Compound & Symmetry & Case & expt. & Functional & Remark & Atomic volume [Å³/atom] \\
\hline
As2BGa & R3m & - & - & GGA-PBEsol & - & 18.0 \\
Pt2Ta & Cmcm & -1.5% axial strain in the [100] direction & unstrained Pt2Ta (Cmcm): volume = 15.90 Å³/atom (diffraction) & GGA-PBEsol & - & 15.8 \\
Ga2Sb & P6_3/mmc & -1.2% axial strain in the [0001] direction & - & SCAN & - & 21.7 \\
CuLaS3Sn & P2_1/m & - & - & r²SCAN & doubtful: it relaxed to a cell whose proportions differ from the given one's by over 8% & 24.8 \\
tetragonal scheelite BiO4V & - & +2% axial strain in the [001] direction & unstrained BiO4V (Pbcn): volume = 13.51 Å³/atom (diffraction) & DFT-LDA & - & 12.5 \\
AlPdRhZn & P4mm & under 3 GPa & - & GGA-PBEsol & - & 13.2 \\
BaSr2Mn2O8 & R3m & - & - & HSE & - & 14.5 \\
GaInN2 & R-3m & under 1.5 GPa & - & r²SCAN & - & 11.0 \\
H6PtZn & R-3 & - & - & r²SCAN & - & 8.5 \\
infinite-layer CaCuO2 & - & - & - & rMS-RPBEl & - & 12.2 \\
Bi2CaZr & C2/m & - & - & r²SCAN & - & 30.0 \\
Mg4YSc3Ir2 & Amm2 & -2.25% biaxial strain in the (010) plane & - & MS-B86bl & - & 21.5 \\
Co5Mo & Cmmm & - & - & GGA-PBEsol & - & 10.9 \\
GeS2 & P42/mnm & - & GeS2 (I-42d): volume = 22.88 Å³/atom (diffraction) & DFT-LDA & - & 19.0 \\
Pd7Zn & Fm-3m & - & - & GFN1-xTB (tight binding) & - & 15.6 \\
GeSiW6 & Pm-3 & - & - & DFT-LDA & - & 14.7 \\
Ta4Pd3Pt3 & Cmmm & - & - & GGA-PBEsol & - & 15.7 \\
HfS3SeTi & Cm & - & - & rev-vdW-DF2 & - & 21.2 \\
AlGa3P4 & Amm2 & - & - & PET-MAD-S 1.6 (machine-learned potential) & - & 20.3 \\
Ca2In2S5 & P-3m1 & - & - & DFT-LDA & - & 23.7 \\
NbSi2Ti & Pmc2_1 & - & - & r²SCAN & - & 15.0 \\
Cd2Hg2ZnS5 & R3m & - & - & Stillinger-Weber (force field) & - & 23.8 \\
Bi4S3Sb2 & P-3m1 & +2.25% biaxial strain parallel to (0001) & - & rVV10 & - & 30.2 \\
MoV4 & R-3m & under 8 GPa & - & HSE & - & 13.0 \\
TiP-type AsZr & P6_3/mmc & P63/mmc before relaxation & volume = 20.16 Å³/atom (diffraction) & MS1 & - & 20.3 \\
AuLaN & P4/nmm & - & - & TPSS & - & 18.3 \\
BeGe2N4Zn & I-4 & under 4.5 GPa & - & PET-OMat-S (machine-learned potential) & - & 10.3 \\
HRbS & Cmcm & -1% biaxial strain parallel to (001) & - & DFT-LDA & - & 22.6 \\
CdHgMg2Se4 & I-4 & - & - & GGA-PBEsol & - & 27.3 \\
Ti5W & R32 & - & - & HSE & - & 16.9 \\
N2Te & Fd-3m & - & - & r²SCAN & doubtful & 25.9 \\
AsBiGe2Te5 & Cm & - & - & SG4 & - & 28.6 \\